First-principles data

MnPd (Pm3̄m, No. 221), on the lattice of NiMn by WC => magnetic moment 2.0 μB per atom
fcc Ir (Fm-3m) by r2SCAN => density of states within about 0.2 eV of the Fermi level 0.893 states/eV per atom, mean Fermi velocity 8.038 10⁵ m/s, shear modulus (Hill average) 235.9 GPa, Young's modulus (Hill average) 586.1 GPa, elastic constant C11 632.1 GPa, elastic constant C12 253.1 GPa; vs lab value: shear modulus 210 GPa (fcc, 298 K, annealed), Young's modulus 524 GPa (annealed), C11 580 GPa (single crystal, 300 K), C12 242 GPa (single crystal, 300 K)
ZrGe₂SiO₈ (Cmm2, No. 35) by PBE (remark: doubtful: it includes the strain energy of another functional's geometry) => formation energy -2.2 eV per atom
MoNb₂Zr₂C₅ (R3̄m, No. 166), +1.5% biaxial strain in the (11-20) plane by PBE => lattice constant c 39.80 Å, density 7.260 g/cm³, mean distance to the nearest neighbour 2.265 Å, shortest distance from C to its first shell of neighbours 2.228 Å, longest distance from C to its first shell of neighbours 2.376 Å, strain normal to the (11-20) plane -0.912 %
1T-SnSe₂ (P3̄m1, No. 164) by HSE06 => calculated band gap 1.0 eV; vs lab value: band gap 1.0 eV
Al₄Pt (Ccce, No. 68) by PET-OMAD-S (machine-learned potential) => formation energy -0.4 eV per atom
α-Ta₂C (P3̄m1, No. 164), -0.5% biaxial strain in the (0001) plane by PET-MAD-S 1.6 (machine-learned potential) => energy relative to the unstrained cell 1.026 meV/atom, mean in-plane stress, positive in tension -2.327 GPa
Mo₂TlScO₈ (P3̄m1, No. 164), -2.4% uniaxial strain along [0001] by PBEsol => calculated smallest direct gap 3.308 eV
Zr₂CuLaO₆ (P4/mmm, No. 123) by PBE => density 5.714 g/cm³, mean distance to the nearest neighbour 2.220 Å, lattice constant a 4.073 Å, lattice constant c 8.423 Å, mean distance from the Zr site to its 6 nearest neighbours 2.079 Å
Ru₂CuP₂I₂ (F4̄3m, No. 216), -1% uniaxial strain along [111] by PET-MAD-S 1.6 (machine-learned potential) => volume 22 Å³ per atom
YLaO₃ (P3m1, No. 156), -1.2% biaxial strain in the (0001) plane by rev-vdW-DF2 => volume 15 Å³ per atom
Ag₂TeO₃ (C2/m, No. 12) by PBEsol => electron effective mass 1.02 electron masses
LiIO₃ (P6₃, No. 173) by GW (G₀W₀@PBE) => calculated band gap 5.4 eV; vs lab value: band gap 4.37 eV (room-temperature experimental gap)
SnHg₂Se₄ (I4̄, No. 82), -2% biaxial strain in the (001) plane by LDA => energy relative to the unstrained cell 4.062 meV/atom, mean in-plane stress, positive in tension -1.232 GPa
HfO₂ (Pca2₁, No. 29), -0.75% biaxial strain in the (001) plane by PBE => electron effective mass 2.04 electron masses
In2Ga2NAs3 (R3m) by PET-OMat-S (machine-learned potential) => formation energy -0.1 eV per atom
Ca3In2 (P4/mbm) by PBE => formation energy -0.4 eV per atom
BaZrS3 (P63/mmc) by r2SCAN => calculated band gap 0.3 eV; vs lab value: BaZrS3 (Pnma): band gap 1.78 eV (powder, diffuse reflectance)
MgI2, sheet, -0.8% uniaxial strain in its plane, at right angles to a shortest lattice vector by HSE06@PBE => ionization energy 6.9 eV
ordered Ga₀.₅Al₀.₅N (F4̄3m, No. 216) by PBEsol (remark: doubtful: it includes the strain energy of another functional's geometry) => formation energy -1.2 eV per atom
HfSn3Se8 (I-42m), +1.5% biaxial strain in the (001) plane, other dimensions held by PET-OMAD-S (machine-learned potential) => energy relative to the unstrained cell 5.423 meV/atom, mean in-plane stress, positive in tension 2.243 GPa
rutile MnF₂ by revPBE => magnetic moment 0.0 μB per atom
MnCs₂S₂ (Ibam, No. 72) by PET-OMat-S+D3(BJ) (machine-learned potential) => volume 32 Å³ per atom; vs lab value: volume 33.54 Å³/atom (diffraction)
FeCrAs₂ (P3̄m1, No. 164) by MACE-MPA-0 (machine-learned potential) (remark: doubtful: it relaxed to a cell whose proportions differ from the given one's by over 8%; without LO-TO splitting) => highest zone-center phonon 225 cm⁻¹
Ti₂SnCaO₆ (P4/mmm, No. 123) by PBE => volume 12 Å³ per atom
V₃MoO₈ (C2/m, No. 12) by r2SCAN => density of states within about 0.4 eV of the Fermi level 0.409 states/eV per atom, spin polarisation near the Fermi level 94.24 %, largest spin moment on one atom 1.208 μB
PbZnO₂ (P4mm, No. 99) by rev-vdW-DF2 => calculated smallest direct gap 1.810 eV
FeMnTe₂ (P3̄m1, No. 164), -1% biaxial strain in the (0001) plane by PBE => magnetic moment 1.2 μB per atom
stishovite (SiO₂) (P4₂/mnm, No. 136), at 6 GPa by PBE+D3 => calculated band gap 5.5 eV; vs lab value: SiO2 (P42/mnm) at ambient pressure: optical gap 8.75 eV (single crystal, 290 K, optical absorption threshold)
TiCaB₄C₄ (P4/m, No. 83) by PET-OMat-S (machine-learned potential) => lowest optical phonon at the zone centre (negative if imaginary) 122.4 cm⁻¹
HfZrO4 (P-4m2), +4.5% biaxial strain in the (001) plane by PBEsol => lattice constant a 3.730 Å, lattice constant c 5.080 Å, density 7.841 g/cm³, mean distance to the nearest neighbour 2.108 Å, shortest distance from Hf to its first shell of neighbours 2.104 Å, longest distance from Hf to its first shell of neighbours 2.104 Å
PbSn₃S₂Se₂, ultrathin sheet, -1.5% biaxial strain in its plane by PBE0@PBE (remark: doubtful) => electron affinity 2.7 eV